{"formula": "Ru₂YBP", "sg": "Cmcm", "xc": "PBEsol+DMFT", "theoretical VBM–CBM gap [eV]": 0.0}
{"formula": "Cu₂CdBaP₂", "sg": "P3̄m1", "case": "at the lattice parameters of BaMgCu₂P₂", "xc": "HSE03", "theoretical VBM–CBM gap [eV]": 0.0}
{"formula": "beta-acetonitrile (C₂H₃N)", "case": "+4.5% uniaxial strain parallel to [010]", "xc": "CHGNet 0.3.0+D3(BJ) (machine-learned potential)", "mean atomic volume [Å^3/atom]": 10, "measured": "unstrained C2H3N (Cmc21): volume 10.74 Å³/atom (206 K, diffraction)"}
{"formula": "ZrHf₃O₈", "sg": "P4̄m2", "xc": "LDA", "remark": "doubtful: it includes the strain energy of another functional's geometry", "E_form [eV/atom]": -3.9}
{"formula": "CTe₂", "sg": "Pbcn", "case": "pressure: 0.5 GPa", "xc": "LDA", "remark": "doubtful", "CBM effective mass [mₑ]": 0.61}
{"formula": "C₁₆H₁₂N₈Te₂", "sg": "P1̄", "xc": "r2SCAN+D3(BJ)-ATM", "remark": "doubtful", "CBM effective mass [mₑ]": 5.89}
{"formula": "C₆Cl₄BrNO", "sg": "P2₁", "xc": "HLE16", "theoretical Eg^dir [eV]": 1.139}
{"formula": "Al₃CuNi₂", "sg": "P3m1", "xc": "r2SCAN", "mean atomic volume [Å^3/atom]": 13}
{"formula": "Sn₃Si₃C₄Ge₂", "sg": "Cm", "case": "(001) biaxial strain, ε = -0.8%", "xc": "MACE-MPA-0 (machine-learned potential)", "mean atomic volume [Å^3/atom]": 17}
{"formula": "TaCoPtAl5", "sg": "Pmm2", "xc": "r2SCAN", "E_form [eV/atom]": -0.5}
{"formula": "Au₂ScYGe₂", "sg": "P3m1", "xc": "MS-PBEl", "remark": "doubtful: the average over energy may be far from the value at the Fermi level itself, and can even change the other way", "density of states within about 0.2 eV of the Fermi energy [states/eV per atom]": 0.291}
{"formula": "C4H5BrIN3", "sg": "P-1", "xc": "rVV10", "E_form [eV/atom]": -0.2}
{"formula": "FePt3Zn2", "sg": "P4/mmm", "xc": "r2SCAN", "cell parameter a [Å]": 3.158, "lattice parameter c [Å]": 8.541, "ρ [g/cm^3]": 15.05, "mean nearest-neighbour distance [Å]": 2.643}
{"formula": "MnNi₃Y₂Ge₄", "sg": "P4̄m2", "case": "(001) biaxial strain, ε = -2.4%", "xc": "MACE-MPA-0 (machine-learned potential)", "mean atomic volume [Å^3/atom]": 16}
{"formula": "HgGeO₃", "sg": "R3̄c", "xc": "r2SCAN+D3(BJ)", "CBM effective mass [mₑ]": 0.13}
{"formula": "Ga₄InP₂As₃", "sg": "Imm2", "xc": "HSE06", "theoretical Eg^dir [eV]": 1.363}
{"formula": "GaPO₄", "sg": "P6₂22", "xc": "HSE06", "ρ [g/cm^3]": 3.027, "mean nearest-neighbour distance [Å]": 1.566, "cell parameter a [Å]": 5.213, "lattice parameter c [Å]": 11.52, "mean distance between the gallium site and the 4 closest atoms [Å]": 1.803, "measured": "GaPO4 (α-quartz homeotype, P3121): density 3.57 g/cm³ (single crystal, 298 K)"}
{"formula": "Sn₂Ta₅C₃", "sg": "R3̄m", "xc": "PBEsol", "density of states within about 0.2 eV of the Fermi energy [states/eV per atom]": 0.455}
{"formula": "BaCdNH", "sg": "P63mc", "xc": "WC", "energy at which optical absorption first reaches 10 per micrometre [eV]": 2.382, "589 nm reflectivity [%]": 28.53, "index of refraction at 589 nm": 3.266, "589 nm extinction coefficient": 0.282, "index of refraction at 193 nm": 1.636, "193 nm extinction coefficient": 1.361}
{"formula": "AlGa₂P₃", "sg": "C222", "xc": "r2SCAN", "speed of sound (shear waves, polycrystal) [km/s]": 3.970, "Debye temperature from elastic constants [K]": 480.3}
{"formula": "A15 PbV₃", "sg": "Pm3̄n", "xc": "PBEsol", "theoretical VBM–CBM gap [eV]": 0.0, "measured": "band gap 0 eV (A15, a metal, no gap)"}
{"formula": "RuPt6Ni", "sg": "P4/mmm", "xc": "HSE12s", "net magnetic moment μ [Bohr magnetons per atom]": 0.9}
{"formula": "Pd₃V", "sg": "P6₃/mmc", "xc": "rVV10", "E_form [eV/atom]": -0.2}
{"formula": "Mo₂ZrO₈", "sg": "P3̄m1", "case": "-1% uniaxial strain parallel to [11̄00]", "xc": "r2SCAN+D3(BJ)", "remark": "doubtful: it relaxed to a cell whose proportions differ from the given one's by over 8%", "CBM effective mass [mₑ]": 1.00}